When ScSi2 (P6/mmm) is measured, the volume is 15.02 Å³/atom (diffraction). According to HSE12s+SOC, ScSi2 in Cmcm, #63 has a cell volume per atom of 16.6 Å³/atom.
According to MACE-MPA-0 (machine-learned potential), Ru4Ni5 in I4/mmm, #139 has a cell volume per atom of 12.4 Å³/atom.
According to HSE06, BaSnS3 in Cmcm, #63 has a cell volume per atom of 24.6 Å³/atom.
According to PET-OMat-S (machine-learned potential), Al5SiTe4 in I4/m has a cell volume per atom of 23.8 Å³/atom.
As measured, unstrained K4HgP2 (R-3m) has a volume of 35.78 Å³/atom (diffraction). According to CHGNet 0.3.0 (machine-learned potential), K4HgP2 in R-3m, #166 (biaxial ε∥ = +1%, (11-20) plane) has a cell volume per atom of 36.2 Å³/atom.
At the r2SCAN level, TiMo4Ru in C2/m shows a cell volume per atom of 15.4 Å³/atom.
According to PET-MAD-S 1.6 (machine-learned potential), Sc4AuCu2Zn in R-3m, #166 has a cell volume per atom of 18.1 Å³/atom.
At the r2SCAN level, Cu2ZnGeS4 in Ama2, #40 (biaxial ε∥ = -0.75%, (100) plane) shows a cell volume per atom of 18.7 Å³/atom.
Experiment gives TiIr3 (Pm-3m) at ambient pressure a volume of 14.21 Å³/atom (diffraction). According to PET-OMat-S (machine-learned potential), L12 TiIr3 in Pm-3m (at 2 GPa) has a cell volume per atom of 14.5 Å³/atom.
According to SevenNet-l3i5 (machine-learned potential), CdPb3SSe3 in Amm2, #38 (Pm-type ordering) has a cell volume per atom of 27.9 Å³/atom.
In the lab, unstrained Pt2Si (I4/mmm) shows a volume of 15.49 Å³/atom (diffraction). At the HSE06 level, Pt2Si in I4/mmm, #139 (biaxial ε∥ = +1.2%, (100) plane) shows a cell volume per atom of 15.5 Å³/atom.
At the PET-OMat-S (machine-learned potential) level, AgCu3Zn4 in P4/mmm, #123 (-1.5% [001] uniaxial strain) shows a cell volume per atom of 13.8 Å³/atom.
In experiments on C14H8O2 (P21/c), the volume is 9.96 Å³/atom (diffraction). At the PET-OMat-S+D3(BJ) (machine-learned potential) level, C14H8O2 in P21/c, #14 (remark: doubtful: it relaxed to a cell whose proportions differ from the given one's by over 8%) shows a cell volume per atom of 9.4 Å³/atom.
At the LDA level, WInOCl4 in C2/m, #12 shows a cell volume per atom of 20.2 Å³/atom.
At the SevenNet-0+D3(BJ) (machine-learned potential) level, NaLiZnS2 in P3m1 shows a cell volume per atom of 17.6 Å³/atom.
At the LAK level, Ga3B2SbN3As3 in P31m, #157 (pressure: 4.5 GPa) shows a cell volume per atom of 14.9 Å³/atom.
At the r2SCAN level, Mg4Co2NiZn in R-3m shows a cell volume per atom of 15.1 Å³/atom.
According to BEEF-vdW, Li6PO5Cl in F-43m, #216 has a cell volume per atom of 10.9 Å³/atom.
At the r2SCAN level, Zr5WZn2 in I4/mmm, #139 shows a cell volume per atom of 19.5 Å³/atom.
At the PET-OMAD-S (machine-learned potential) level, PbZn7O8 in P3m1, #156 (biaxial ε∥ = +4.5%, (0001) plane) shows a cell volume per atom of 13.2 Å³/atom.
At the PBEsol level, EuSe2 in P4/nmm, #129 shows a cell volume per atom of 23.2 Å³/atom.
Measurements on NbN (P-6m2) find a volume of 10.44 Å³/atom (diffraction). According to HSE06, WC-type NbN has a cell volume per atom of 10.6 Å³/atom.
According to r2SCAN+D3(BJ), AuC2N3 in Cmcm has a cell volume per atom of 13.7 Å³/atom.
When unstrained C20H18 (C2) is measured, the volume is 9.16 Å³/atom (130 K, diffraction). According to r2SCAN+rVV10, C20H18 in C2 (+1.2% biaxial strain in the (001) plane) has a cell volume per atom of 8.7 Å³/atom.
Experimentally, V2O3 (R-3c) has a volume of 9.88 Å³/atom (diffraction). At the r2SCAN+rVV10 level, karelianite (V2O3) shows a cell volume per atom of 10.0 Å³/atom.
At the rigid-ion Morse (force field) level, ordered Sr0.5Ca0.5O in R-3m, #166 (biaxial ε∥ = -2%, (0001) plane) shows a cell volume per atom of 14.9 Å³/atom.
At the PET-OMat-S (machine-learned potential) level, pyrite-type MgSe2 shows a cell volume per atom of 23.1 Å³/atom.
At the LDA level, FePt2Ni in P4/mmm, #123 shows a cell volume per atom of 12.9 Å³/atom.
According to PBEsol, NbW in Amm2, #38 (+0.8% [001] uniaxial strain) has a cell volume per atom of 16.5 Å³/atom.
According to r2SCAN, BeHgGe2As4 in I-42m has a cell volume per atom of 22.4 Å³/atom.
At the r2SCAN+D3(BJ) level, In3GaTe2Se2 in R3m (-1.2% biaxial strain in the (0001) plane) shows a cell volume per atom of 30.8 Å³/atom.
At the r2SCAN level, pyrochlore Y2Zr2O7 (+2.4% [001] uniaxial strain) shows a cell volume per atom of 13.3 Å³/atom.